First-principles data

| crystal | space group | case | theory | remark | result | measured |
|---|---|---|---|---|---|---|
| (010) AlTa3 surface | Cmcm | d_slab = 14.2 Å | DFT (r2SCAN) | - | WF 4.50 eV | - |
| ZrSe2 | P63mc | nanosheet, number of layers: 4 | DFT-LDA | doubtful: the gap is so narrow that the bands may be inverted | me* 0.37 m0 | - |
| IrRh | R-3m | neutral C interstitial, 32-atom cell, Rh-rich | hybrid DFT (HSE06) | doubtful: it includes the strain energy of another functional's geometry | formation enthalpy 1.44 eV | - |
| Pb4O2SBr2 | C2/m | nanosheet, 1-layer-thick film | rVV10 | - | hole effective mass mh* harmonically averaged over directions 0.644 m0 | - |
| ZrI2 | - | nanosheet | vdW-DF2 | - | ionization potential (IP) 4.49 eV | - |
| monoclinic BiBa2SbO6 | - | Bi-site Zn, 1/4 substitution | DFT (r2SCAN) | - | energy of substitution 0.15 eV | - |
| (010) Lu2Si2O7 surface | P21/c | d_slab = 10.6 Å | HISS | - | calculated band gap 6.53 eV | bulk Lu2Si2O7 (C2/m): optical gap 7.15 eV (10 K, exciton peak in synchrotron VUV luminescence excitation) |
| Ti2Si | I4/mcm | - | DFT (r2SCAN) | - | length of lattice vector a 6.139 angstrom; length of lattice vector c 4.920 angstrom; mass density 4.435 g cm⁻³; avg. NN distance rNN 2.574 angstrom; average distance between Ti and its 15 nearest neighbours 2.980 angstrom | - |
| (100) ScY2Ge2 surface | P4/mbm | d_slab = 10.9 Å | DFT (r2SCAN) | - | electronic density of states near the Fermi level (within about 0.2 eV) 0.801 states/eV per atom | - |
| Ag2SbBS4 | Pmn21 | neutral B antisite on the S site (site 1 of 3), pure-element reservoirs, 32-atom supercell | PET-OMat-S (machine-learned potential) | - | formation enthalpy 3.13 eV | - |
| SbAsTe3 | Pnma | Te-site Bi (next to 1 As and 2 Sb), 1/24 substitution | SevenNet-0+D3(BJ) (machine-learned potential) | doubtful: it relaxed to a cell whose proportions differ from the given one's by over 8% | energy of substitution 0.30 eV | - |
| InPd3 | Pm-3m | In-site Bi, 1/8 substitution | rev-vdW-DF2 | - | electronic density of states near the Fermi level (within about 0.4 eV) 0.709 states/eV per atom | - |
| HgBa2AsSb | P21/m | - | hybrid DFT (HSE06) | - | calculated minimum direct band gap 0.750 eV | - |
| Sc3HfAl8 | P3m1 | neutral C interstitial, 36-atom cell, from the pure elements | DFT-LDA | doubtful: it includes the strain energy of another functional's geometry | formation enthalpy 1.32 eV | - |
| Pt2SnTiS8 | P2/m | Pt-site Rh (site 1 of 2), 1/4 substitution | hybrid DFT (HSE06) | - | calculated electronic gap between occupied and empty levels 0.000 eV | - |
| In7GaTe2Se6 | Pm | neutral Se vacancy (site 1 of 6), 32-atom cell, from the pure elements | r²SCAN+D3(BJ) | - | formation enthalpy 2.86 eV | - |
| (11-20) NbTaC2 surface | R3m | d_slab = 7.7 Å | DFT (r2SCAN) | - | electronic density of states near the Fermi level (within about 0.2 eV) 0.411 states/eV per atom | - |
| WRhPt | Imm2 | - | PET-OMat-S (machine-learned potential) | without LO-TO splitting | top zone-centre optical mode 204 cm-1 | - |
| (11-20) Zn3BeSe4 surface | R3m | d_slab = 5.8 Å | hybrid DFT (HSE06) | - | ionization potential (IP) 6.38 eV | - |
| UAuSb2 | P4/nmm | In substituting for Sb (8-fold site), 1 in 16 | DFT (PBEsol) | - | energy of substitution 0.61 eV | - |
| (11-20) HgCs4P2 surface | R-3m | d_slab = 12.2 Å | hybrid DFT (HSE06) | - | conduction band minimum below the vacuum level 1.45 eV | - |
| Al2Mn2LaC | P4/mmm | neutral Al antisite on the Mn site, pure-element reservoirs, 24-atom supercell | r²SCAN+rVV10 | doubtful | formation enthalpy 0.83 eV | - |
| (010) NiNaO2 surface | Pmmn | d_slab = 6.8 Å | DFT (r2SCAN) | - | largest local magnetic moment (spin contribution) 0.883 Bohr magnetons | - |
| LaCoAl | Pbcm | - | r²SCAN+rVV10 | - | enthalpy of formation -0.26 eV per atom | - |
| Rb2CrH5 | P4/mmm | Co substituting for Cr, 1 in 4 | hybrid DFT (HSE06) | not the ground state | calculated largest energy gap near the Fermi level 3.115 eV; calculated electronic gap between occupied and empty levels 3.115 eV; net μ_spin per cell 9 Bohr magnetons; largest local magnetic moment (spin contribution) 2.427 Bohr magnetons | - |
| CoMn2O6 | C2/m | - | r²SCAN+D3(BJ) | not the ground state | length of lattice vector a 12.08 angstrom; lattice constant b 2.841 angstrom; length of lattice vector c 5.551 angstrom; mass density 4.713 g cm⁻³; avg. NN distance rNN 1.879 angstrom; lattice parameter β (conventional cell) 101.7 degrees | - |
| (11-20) ScYSb2 surface | P-3m1 | d_slab = 12.6 Å | MVS | - | electronic density of states near the Fermi level (within about 0.2 eV) 0.109 states/eV per atom | - |
| (100) NiSrSi3 surface | I4mm | d_slab = 12.4 Å | hybrid DFT (HSE06) | - | calculated band gap 0.00 eV | - |
| Sn2In3CoCa3 | P-62m | neutral Ca vacancy, 27 atoms/cell | DFT (r2SCAN) | - | electronic density of states near the Fermi level (within about 0.4 eV) 0.549 states/eV per atom | - |
| ZnCo4 | I4/m | - | DFT (PBEsol) | - | elastic constant C13 178.4 GPa; elastic constant C33 269.0 GPa; elastic constant C44 132.8 GPa; largest local magnetic moment (spin contribution) 1.539 Bohr magnetons; ν (Hill average) 0.319; polycrystalline longitudinal sound velocity 5.931 km/s | - |
| MgBeSe2 | Cm | (010) surface, 7.7 Å film | hybrid DFT (HSE06) | - | surface formation energy 0.40 J m⁻² | - |
| (110) TiSc4N5 surface | I4/mmm | d_slab = 8.8 Å | HSEsol | doubtful: it includes the strain energy of another functional's geometry | surface formation energy 1.41 J m⁻² | - |